| Formula | Symmetry | Method | Volume [Å³ per atom] | observed |
|---|---|---|---|---|
| AgPN2 | I-42d | HSE | 11 | - |
| LiPd2Al4 | R-3m | GGA-PBEsol | 15 | - |
| iodine monobromide | Cmcm | HSE06+D3 | 36 | - |
| Zn4Sb2Te3 | I41/amd | r2SCAN+rVV10 | 29 | - |
| scandium aluminate | P63/mmc | r²SCAN | 10 | ScAlO3 (Pnma): volume = 9.30 Å³/atom (293 K, diffraction) |
| C10H17 | P-1 | HSE06+D3 | 8 | - |
| Ba6PtGeP | C2 | r²SCAN | 50 | - |
| Cu3SiSe3 | R-3 | r2SCANh | 21 | - |
| KNaSb2Se4 | P1 | r2SCAN+rVV10 | 30 | - |
| TaV2O6 | P42/mnm | r2SCAN+U | 11 | - |
| Cs2SnTe3 | Pbca | r2SCAN+rVV10 | 47 | - |
| Cu10Mn3S8 | Cc | r²SCAN | 17 | - |
| BaPdF6 | R-3m | r²SCAN | 14 | - |
| LuMgAu2Sn2 | P-4m2 | r²SCAN | 23 | - |
| BeGeAs2 | I-42d | HSE | 20 | - |
| lanthanum arsenate | P6222 | r2SCAN0 | 17 | - |
| zinc tin nitride | Pmc21 | r²SCAN | 13 | - |
| Cs3Na2TlV2O8 | Pm | r²SCAN | 19 | - |
| Ti3V2Sn3 | P63/mcm | r²SCAN | 18 | - |
| KCr3S3 | Fmmm | r²SCAN | 22 | - |
| BaAl2Si2 | Pnma | r2SCAN+rVV10 | 23 | volume = 23.17 Å³/atom (90 K, diffraction) |
| Bi2SnTe4 | R-3m | r2SCAN+rVV10 | 34 | - |
| MnScO3 | P63cm | r2SCAN+U | 11 | - |
| BeGa2GeN4 | I-42m | r²SCAN | 10 | - |